DFT results

Ge8SSe3Te4 in R-3m, #166 by DFT (r2SCAN) (remark: doubtful: the gap is so narrow that the bands may be inverted) → reciprocal of the direction-averaged inverse hole effective mass 0.021 m_e
silver aluminum sulfide in Pna2_1, #33, P = 4 GPa by r2SCAN+D4 → V/N 20.0 Å3/atom [measured: AgAlS2 (P3m1) at ambient pressure: volume = 18.14 Å³/atom (diffraction)]
CdAg2SiSe3Te in Cm, #8, (100)-plane biaxial strain: -3% by DFT (PBEsol) → E_strain 9.299 meV per atom, ⟨σ_∥⟩ (tension positive) -1.807 GPa
CoZr2As4 in P-4m2, #115 by DFT (PBEsol) → bulk modulus K 131 GPa
wurtzite silicon carbide, shear strain of +1.2% between the [11-20] and [1-100] directions by DFT (r2SCAN) (remark: without LO-TO splitting) → ω_max(Γ) 848 cm⁻¹ [measured: unstrained SiC (3C (zinc blende), F-43m): highest zone-centre phonon = 797.5 cm⁻¹ (292 K, FTIR reflectance)]
Pd2HfP2 in P-3m1, #164 by hybrid DFT (HSE06) → bulk modulus K 162 GPa
AlCoMn2 in F-43m, #216, (110)-plane biaxial strain: +1.5% by PET-OMat-S+D3(BJ) (machine-learned potential) → E_strain 6.572 meV per atom, ⟨σ_∥⟩ (tension positive) 5.991 GPa
RuTa2Zr in P4mm, #99 by PET-OMAD-S (machine-learned potential) → bulk modulus K 174 GPa